* O vacancy near the interface of orthorhombic HfO2(100) on amorphous Al2O3, 1.0 Å into the amorphous Al2O3 from interface 2, at a site bonded to 2 Al + 1 Hf, Fermi level at the VBM of orthorhombic HfO2, against O2 molecules: HISS (remark: one site in one model; a lower structure may be missing; not checked against measurements) formation energy of the +2 charge state -1.74 eV
* monoclinic HfO2 in P21/c, Ta on Hf's site next to Zr on Hf's site, charge -1, spin 1, about C1 symmetry, nucleus: Zr with 7 O at 2.06 to 2.29 Å, part of the defect, 3.33 Å from the atom with the most spin: PBEsol on HSE06 geometries (remark: hardly checked against measurements for such a metal; the isotropic part lacks core polarization) ⁹¹Zr anisotropic hyperfine coupling constant b (A∥ = a + 2b) 1.62 MHz
* amorphous 1:1:2 indium-gallium-zinc oxide, Zn atom (bonded to 4 O; 3.31 Å from the defect) at an O vacancy with one H 3.4 Å away (charge -1; as H on metal; the missing O was bonded to 1 Ga and 3 Zn; the metals nearest to the vacant site are Zn at 1.5 Å, Ga at 1.6 Å, Zn at 2.8 Å, Zn at 3.3 Å and Zn at 3.4 Å): LAK on r²SCAN geometries (remark: such values missed their lab check; a learned potential made the glass; metals trap two of the electrons, and in HSE06 such forms are almost never as stable as charge +1) electric quadrupole interaction constant C_Q(⁶⁷Zn) 23.3 MHz
* SiO2(101) (α-cristobalite, 4.9 single silanols/nm²), gain peak (mostly the Mo-H stretch of MoH bonded to two N and O) in the infrared difference spectrum (after less before, reacting groups only, field normal to the surface, 20 cm-1 line width) of the step O-Mo(NMe2)3* → O-MoH(NMe2)2* + MeN=CH2 (earlier: Mo(NMe2)4 binds at O-H and loses NMe2 as HNMe2), cell area 1.6 nm²: r²SCAN+rVV10 (remark: not checked against measurements; the product may have lower forms) IR intensity gained per cell (single-line equivalent at equal height) 33 km/mol
* bare (111)-oriented iridium surface, O atom (bonded to C and Ti, and to Ir of the surface; one of 3 alike) of intact adsorbed Ti(OMe)4, adsorbed at an areal density of 0.98/nm²: r²SCAN ΔSCF on r²SCAN+rVV10 geometries (remark: its lab check passed, but had no case like this) O 1s BE (vs. E_F, one-point calibration to experiment) 530.88 eV
* a-In-Ga-O (cation ratio In:Ga = 1:2), O atom (bonded to 2 In and 1 Ga at 1.99 to 2.14 Å), pristine, quenched model 3: HSE06 on r²SCAN geometries (remark: such values missed their lab check; a learned potential made the glass) C_Q(¹⁷O) 6.18 MHz
* reaction [Ru(C3H3O4)(H2O)4]⁺(aq) ⇌ [Ru(C3H2O4)(H2O)4](aq) + H⁺(aq), ligand, in any protonation state: malonate: ωB97M-V/C-PCM//B3LYP-D4 with no outer waters and a literature proton hydration energy (remark: the same calculation in ωB97M-V/SMD missed its lab check) pK_a at 25 °C -0.3
* amorphous 1:4:1 indium-gallium-zinc oxide, Zn atom (bonded to 5 O; 3.99 Å from the defect) at an O vacancy (charge 0; the missing O was bonded to 3 Ga and 1 Zn; nearest metals Ga at 1.4 Å, Ga at 1.8 Å, Ga at 2.4 Å, Zn at 2.5 Å and Ga at 3.7 Å): r²SCAN (remark: not checked against measurements; a learned potential made the glass; with the core hole its sign may differ) initial-state ΔBE(Zn 1s) vs. the Zn mean in the defect-free film -0.49 eV, initial-state chemical shift of the Zn 1s XPS binding energy from the same atom's defect-free value -0.08 eV
* a-Ga-Zn-O (cation ratio Ga:Zn = 1:2), O atom (neighbours Ga at 1.78 Å (which has 4 O), Ga at 1.80 Å (4 O), Zn at 2.44 Å (5 O)), defect-free, quenched sample 7, rearranged to a lower-energy structure, broadened by 1 eV, energy axis aligned to the experimental ZnO peak: r²SCAN with a full core hole (remark: such values missed their lab check; a learned potential made the glass) O K-edge onset energy (σ = 0.25 Mb) 531.70 eV, normalized first moment of the O K-edge XAS spectrum over 528–548 eV 538.55 eV, energy position of peak 1 of 3 in the O K-edge X-ray absorption near-edge structure 533.9 eV, O K-edge XAS peak position (peak 2 of 3) 536.6 eV, O K-edge XANES peak position (peak 3 of 3) 540.9 eV
* amorphous 2:3:1 indium-gallium-zinc oxide, O atom (bonded to 1 In and 2 Ga at 1.85 to 2.27 Å), pristine, quenched model 3: HSE06 on r²SCAN geometries (remark: such values missed their lab check; a learned potential made the glass) C_Q(¹⁷O) 5.66 MHz
* amorphous In2O3, one H2O molecule, at one cell's lowest site, centred 1.82 Å from the nearest atom of the undisturbed glass, closest contact H to O 1.30 Å, at rest: r²SCAN+rVV10 (remark: a learned potential made the glass; for the intact gas, which may also react with the glass; a lower site may be missing) 7th highest harmonic frequency of the guest (host atoms fixed) 520 cm^-1, 8th highest harmonic frequency of the guest (host atoms fixed) 480 cm^-1, 9th highest harmonic frequency of the guest (host atoms fixed) 340 cm^-1
* silicon carbide in P63mc, #186, C knock-on, 4H polytype, single trajectory of a 97.2 eV PKA on one of the inequivalent sites, coordinated by 4 Si, 192-atom supercell at 0 K, recoil direction about 3° from [0001] and 68° from the direction to a bonded neighbor, impact parameter 0.2 Å with the Si atom 3.1 Å ahead: r²SCAN molecular dynamics instantaneous KE of the primary recoil (t = 23.91 fs) 10.03 eV, instantaneous KE of the primary recoil (t = 35.94 fs) 0.86 eV, instantaneous KE of the primary recoil (t = 55.07 fs) 1.35 eV, instantaneous KE of the primary recoil (t = 81.55 fs) 0.47 eV, instantaneous KE of the primary recoil (t = 120.92 fs) 0.65 eV, instantaneous KE of the primary recoil (t = 180.2 fs) 1.08 eV
* vanadium in Im-3m, #229, stretched along [111], otherwise unconstrained: r²SCAN volumetric strain at a tensile strain of 1% 0.1 %, volumetric strain at a tensile strain of 2.5% 0.3 %, volumetric strain at a tensile strain of 5% 0.6 %, volumetric strain at a tensile strain of 5.6% 0.6 %, volumetric strain at a tensile strain of 6.2% 0.6 %, volumetric strain at a tensile strain of 6.9% 0.6 %
* vitreous GeSe, reaction Ge-Se + H2O → Ge-OH + H-Se of one molecule with one Ge-Se bond, at one 2.37 Å bond picked as typical, with the attacked Ge bonded to 2 Se and 2 Ge, and the leaving Se to 2 Ge at an angle of 107° to the bond, with the molecule beside it, before it reacts: r²SCAN+rVV10 (remark: a learned potential made the glass; other bonds change too) Bader charge on the attacked Ge atom 0.51 e, Bader charge on the leaving Se atom -0.63 e, partial charge (Bader) on the molecule's O -1.30 e, Bader charge of the transferred hydrogen 0.59 e
* gaseous Zr(O)H, name: hydridooxozirconium: G0W0@ωB97X-D3(BJ)//ωB97X-D3(BJ) (remark: not checked against measurements) binding energy of occupied level 7 counted down from the HOMO, degenerate levels counted once 37.7 eV
* tetragonal germania, cadmium on the germanium site, charge 0, spin 1, about D2h symmetry, nucleus: Cd with 6 O at 2.04 to 2.06 Å, part of the defect and with the most spin: r²SCAN on HSE06 geometries site spin magnetisation (Voronoi-cell integration) 0.320 electrons
* a shorted capacitor of tetragonal (P4mm) KNbO3 (001) between NbO2-ended SrNbO3(001) electrodes, 17 cation planes thick, ending in KO, cubic perovskite SrNbO3 strained to fit the film, started as one domain, polarity named as it started, planes counted from the interface that the polarization points away from: r²SCAN+rVV10 (remark: not checked against measurements; the film split into two opposed domains, so its polarization and field are only means) local density of states at the Fermi energy in cation plane 1 0.0033 per eV per cation, local density of states at the Fermi energy in cation plane 2 0.45 per eV per cation, local density of states at the Fermi energy in cation plane 3 0.0052 per eV per cation, local density of states at the Fermi energy in cation plane 4 0.33 per eV per cation, local density of states at the Fermi energy in cation plane 5 0.0050 per eV per cation, local density of states at the Fermi energy in cation plane 6 0.42 per eV per cation
* bare Si(111), with adatoms and rest atoms (2×2), C atom (bonded to 3 H and C) of intact adsorbed acetic acid, coverage 0.65 per nm²: r²SCAN on r²SCAN+rVV10 geometries (remark: the real surface's full reconstruction is left out; at best metastable, as a reacted form is lower; a bond of the surface opens) Bader effective charge of carbon in the ground state 0.00 e, atoms-in-molecules (AIM) charge on C with the core vacancy present and its charge counted -1.13 e, change in adsorbate Bader electron population from the ground state to the core-hole state (overestimates electron transfer) 0.25
* gas-phase dissociative ionization e⁻ + As(NMe2) → As + NMe2⁺ (rearranged) + 2 e⁻: ωB97M-V//ωB97X-D3(BJ) (remark: not checked against measurements; a ground state's spin is unsure) 0 K thermochemical threshold energy 7.95 eV
* bare (111)-oriented gold surface, ordered monolayer of the amine C10H6F17N (R-NH2 → RNH2*, R = 1H,1H,2H,2H-perfluorodecyl), 3.43 molecules/nm², 1 per cell: optB88-vdW on rev-vdW-DF2 geometries (remark: not checked against measurements; noisy by about 0.05 eV; without the herringbone reconstruction) bare-substrate work function 5.49 eV
* initially clean rutile TiO2(110) with 5.2 O atoms per nm² each replaced by 2 Br atoms, 1.15 nm² surface cell: HSE06//r²SCAN+rVV10 (remark: a rebuilt layer, which a real surface needn't reach; sensitive to the slab's thickness) ΔV_vac relative to the unmodified surface, referenced to the bulk-like potential in the slab interior 0.96 eV
* amorphous In-Zn oxide (In:Zn = 1:2), O atom (neighbours Zn at 1.97 Å (which has 4 O), In at 2.07 Å (5 O), Zn at 2.10 Å (5 O), Zn at 2.41 Å (4 O); 2.37 Å from the defect) at an O vacancy (charge +2; the missing O was bonded to 2 In and 2 Zn; nearest metals Zn at 2.3 Å, Zn at 2.3 Å, In at 2.7 Å, In at 3.0 Å and Zn at 3.0 Å), 1 eV broadening, energy scale calibrated to ZnO's measured peak: r²SCAN with a full core hole (remark: not checked against measurements; a learned potential made the glass) O K-edge XANES peak height (absolute cross section, peak 1 of 3) 1.19 Mb, cross section at the 2nd of 3 maxima in the O K-edge NEXAFS 0.58 Mb, absolute height of the 3rd of 3 oxygen K-edge absorption peaks 0.58 Mb
* BAs in F-43m, C on As's site at the B core of the 90° Shockley partial, Burgers vector 1/6⟨112⟩, line along ⟨110⟩, glide plane (111), core structure: glide set, with the double-period reconstruction, one defect per 13.5 Å of line: r²SCAN (remark: this method missed its lab check in Si; includes the potential of a charged line, which depends on the cell) E_b to the dislocation (E_b > 0 attractive), E_F − E_VBM = 0.11 eV 0.39 eV, E_b to the dislocation (E_b > 0 attractive), E_F − E_VBM = 0.54 eV 0.39 eV
* amorphous In-Ga oxide (In:Ga = 2:1), O atom (bonded to 3 In and 1 Ga at 2.03 to 2.21 Å), defect-free, quenched sample 5: r²SCAN (remark: such values missed their lab check; a learned potential made the glass) C_Q(¹⁷O) -1.71 MHz, EFG asymmetry parameter η 0.55
* amorphous 3:1:1 indium-gallium-zinc oxide, In atom (bonded to 6 O; 3.59 Å from the defect) at an O vacancy holding one H (charge +1; as H on metal; the missing O was bonded to 2 In and 1 Ga; nearest metals Ga at 1.8 Å, In at 2.1 Å, In at 2.6 Å, In at 3.2 Å and In at 3.7 Å): HSE06 on r²SCAN geometries (remark: such values missed their lab check, which had only other elements; a learned potential made the glass) ¹¹⁵In NMR quadrupolar coupling parameter C_Q -81 MHz
* a single Ni adatom on bare wurtzite ZnO(10-10), unreacted with the surface: GGA-PBEsol (remark: the same calculation in r2SCAN+rVV10 missed its lab check; the intact adatom is only metastable) binding energy relative to the free atom (positive = bound) 2.85 eV
* sphalerite (zinc sulphide), arsenic on the zinc site: r²SCAN with HSE06 band edges minimum stable charge state -1 e
* clean (110)-oriented molybdenum surface, one impact of a neutral 50 eV Ar atom, incidence angle 0° from the normal, aiming point displaced 0.1 Å from the centre of the widest gap between the outermost atoms, closest approach of the incident line 1.56 Å to one topmost Mo and 1.72 Å to another, substrate temperature 0 K: r²SCAN (remark: not checked against measurements; a longer run might end differently; one trajectory, not a mean) ΔE from the pre-impact slab and free projectile to the relaxed slab and everything that left it, at rest 2.97 eV
* alpha-Al2O3 in R-3c, Ga on Al's site next to interstitial Cu, charge 0, spin 1/2, about C3 symmetry, nucleus: O with 4 Al at 1.81 to 1.99 Å, 4.33 Å from the atom with the most spin, mean of 3 alike: HSE (remark: this charge is never the stable one) oxygen-17 hyperfine interaction tensor eigenvalue closest to zero -6.16 MHz, principal component of A(¹⁷O) with the second-largest magnitude -6.24 MHz, largest-magnitude principal value of the ¹⁷O hyperfine tensor -8.35 MHz, core correction A_1c to the ¹⁷O Fermi-contact hyperfine coupling 0.37 MHz
* nickel in Fm-3m, #225, (100) surface, unreconstructed surface: LDA on rescaled PBEsol geometries (remark: not checked against measurements) workfunction 5.3 eV [observed: work function 5.22 eV ((100) face, photoelectric)]
* one Sc atom on free-standing pristine monolayer InSe: RPBE on r²SCAN+rVV10 geometries (remark: not checked against measurements) penetration barrier through the sheet from the landing site 1.07 eV
* reaction Sc(acac)3(g) + SiH4(g) → ScSi(s) + 9/2 C2H2(g) + 6 CO(g) + 8 H2(g), acac: acetylacetonate: ωB97M(2) with measured sublimation enthalpies and rev-vdW-DF2's formation energy of the solid (remark: the same calculation in ωB97M-V missed its lab check) reaction enthalpy at 298 K 20.65 eV